Computed values

Fe₅Si (space group P-3m1, no. 164), +1% biaxial strain in the (0001) plane; v2-sregTM; average DOS within approximately ±0.2 eV of the Fermi level: 0.718 states/eV per atom; DOS spin polarization near E_F: -20.26 %; largest atomic spin magnetic moment: 2.337 Bohr magnetons
GaB₃N₂Sb₂ (space group Pm, no. 6); LDA (VWN); average DOS within approximately ±0.2 eV of the Fermi level: 0.262 states/eV per atom
CuPdCo₂O₄ (space group P2/m, no. 10); SevenNet-l3i5 (machine-learned potential); Hill shear modulus: 33.83 GPa; modulus of elasticity (Hill average): 92.61 GPa; Poisson's ratio (Voigt–Reuss–Hill average): 0.369; longitudinal acoustic velocity (polycrystalline average): 5.040 km/s; transverse wave speed c_T in a polycrystalline solid: 2.297 km/s; elastic Debye temperature θ_D: 342.6 K
TbMnSb₂ (space group P4/nmm, no. 129), -1.2% biaxial strain in the (001) plane; HSE06 hybrid DFT; net magnetization: 1.63 Bohr magnetons per atom
LuCu6O8 (space group Fm-3m); SevenNet-l3i5 (machine-learned potential); bulk modulus K: 140 GPa
Ag3InSe2 (space group R32); DFT (PBEsol); ΔE_f: -0.03 eV per atom
CsTaCl6 (space group F-43m); RS-DDH; calculated lowest direct bandgap: 6.007 eV
GeSiC (space group I41md); r2SCAN+SOC; average DOS within approximately ±0.2 eV of the Fermi level: 0.095 states/eV per atom
chalcopyrite silver aluminum sulfide, +1.5% shear strain between [110] and [001]; evGW0@r2SCAN; calculated E_g: 3.41 eV [measured: unstrained AgAlS2 (I-42d): band gap 3.13 eV (single crystal, room-temperature gap)]
α-BaCu₂Se₂, +1.5% biaxial strain in the (001) plane; CHGNet 0.3.0 (machine-learned potential); mean atomic volume: 22.5 Å³ per atom [measured: unstrained BaCu2Se2 (Pnma): volume 21.75 Å³/atom (diffraction)]
RuB (space group P-6m2), -0.8% uniaxial strain along [11-20]; HSE06 hybrid DFT; calculated E_g: 0.00 eV
La₂FeAlO₆ (space group C2/m, no. 12), +1% biaxial strain in the (001) plane; r2SCAN meta-GGA; a-axis lattice constant: 9.544 angstrom; b lattice parameter: 5.502 angstrom; unit-cell parameter c: 5.490 angstrom; crystallographic density D_x: 6.492 g/cc; mean nearest-neighbour distance: 2.020 angstrom; shortest La–X distance (X in the first shell): 2.402 angstrom